Computed values

Calculations on tetragonal RuCo2Ni2Si10 [I4mm] with PBEsol yield a lattice constant a of 3.784 Å, a lattice constant c of 27.44 Å, a density of 5.218 g/cm³, a mean distance to the nearest neighbour of 2.309 Å, a shortest distance from Ni to its first shell of neighbours of 2.296 Å and a longest distance from Ni to its first shell of neighbours of 2.356 Å.

Calculations on tetragonal HfSc2Fe [P4/mmm] (keeping the HfTi2Fe lattice) with r2SCAN yield a density of states within about 0.2 eV of the Fermi level of 0.763 states/eV per atom and a mean Fermi velocity of 3.393 10⁵ m/s.

Calculations on wurtzite cadmium monosulfide (applied [11-20]–[0001] shear of +6.75%) with PBE yield a mean distance to the nearest neighbour of 2.563 Å, a shortest distance from Cd to its first shell of neighbours of 2.563 Å and a longest distance from Cd to its first shell of neighbours of 2.577 Å.

Calculations on hexagonal BaAgAs [P6_3/mmc] with MACE-MPA-0 (machine-learned potential) yield a formation energy of -0.8 eV/atom.

Calculations on orthorhombic NbTi3Si4 [Pmmm] with LAK (remark: doubtful: it includes the strain energy of another functional's geometry) yield a formation energy of -0.4 eV/atom.

Calculations on orthorhombic Zn3STe2 [C222] (+1.2% equibiaxial strain in (001)) with HSE06@PBE yield a calculated smallest direct gap of 1.991 eV.

With LDA, we obtain for Nb2SC MAX phase [P63/mmc] a density of states within about 0.2 eV of the Fermi level of 0.415 states/eV per atom.

With PBE, we obtain for hexagonal sodium monoxide (Na2O) [P6_3/mmc] (pressurized to 0.5 GPa) a calculated smallest direct gap of 1.585 eV.

Calculations on trigonal InAl2N3 [P3m1] (keeping the GaAl2N3 lattice) with r2SCAN (remark: without LO-TO splitting) yield a highest zone-center phonon of 928 cm-1.

Calculations on trigonal SnPbSi [P3m1] with PET-MAD-S 1.6 (machine-learned potential) (remark: doubtful: it relaxed to a cell whose proportions differ from the given one's by over 8%) yield a volume of 32 Å³/atom.

Calculations on zinc blende Si0.5Ge0.5 (+1.6% equibiaxial strain in (001)) with PBEsol yield a density of 3.861 g/cm³, a mean distance to the nearest neighbour of 2.414 Å, a shortest distance from Ge to its first shell of neighbours of 2.414 Å, a longest distance from Ge to its first shell of neighbours of 2.414 Å and a strain normal to the (001) plane of -1.220 %.

Calculations on rutile magnesium difluoride with PBEsol yield an electron effective mass of 0.53 m_e.

With PET-OMat-S (machine-learned potential), we obtain for hexagonal NbCrAlC [P6_3mc] a volume of 13 Å³/atom.

Calculations on tetragonal FeGa2Te4 [P-42m] (+3% equibiaxial strain in (001)) with PBE (remark: not the ground state) yield a magnetic moment of 0.6 μB/atom.

With LDA, we obtain for Mo2S3Te [Imm2] an electron effective mass of 0.62 m_e.

Experimentally, CdSiO3 (monoclinic, P21/c) has a formation enthalpy of -1189 kJ/mol (298 K). With PBE, we obtain for rhombohedral cadmium metasilicate (CdSiO3) [R32] (remark: doubtful: it includes the strain energy of another functional's geometry) a formation energy of -1.8 eV/atom.

In the lab, AlSb (zincblende, F-43m) shows a smallest direct gap of 2.3 eV (0 K, at zone centre). Calculations on wurtzite aluminium antimonide with HSE06@PBE yield a calculated smallest direct gap of 1.522 eV.

Calculations on rhombohedral Cs6OBr4 [R-3c] with LDA (remark: doubtful) yield a hole mass (harmonic mean over directions) of 6.413 m_e.

With PBE+D3(BJ), we obtain for tetragonal arsenic(V) fluoride (AsF5) [I4/m] (remark: without LO-TO splitting) a highest zone-center phonon of 733 cm-1.

In the lab, Ge0.25Si0.75 (diamond-type random alloy, Fd-3m) shows a highest zone-centre phonon of 502 cm⁻¹ (film, 300 K, Raman scattering). Calculations on tetragonal ordered Ge0.25Si0.75 [P-4m2] with PBEsol (remark: without LO-TO splitting) yield a highest zone-center phonon of 487 cm-1.

With PBEsol, we obtain for a nanosheet of cadmium diiodide (CdI2) (+1.5% in-plane biaxial strain) an electron affinity of 3.9 eV.

With PET-OMat-S (machine-learned potential), we obtain for LuScO3 [R3m] (+3% uniaxial strain along [0001]) (remark: without LO-TO splitting) a highest zone-center phonon of 579 cm-1.

With GFN1-xTB (tight binding), we obtain for monoclinic V6CN5 [P2/m] (+1% equibiaxial strain in (001)) an energy relative to the unstrained cell of 2.015 meV/atom and a mean in-plane stress, positive in tension of 2.766 GPa.

Calculations on rhombohedral RbLuF4 [R-3m] with PET-MAD-S 1.6 (machine-learned potential) yield a formation energy of -3.9 eV/atom.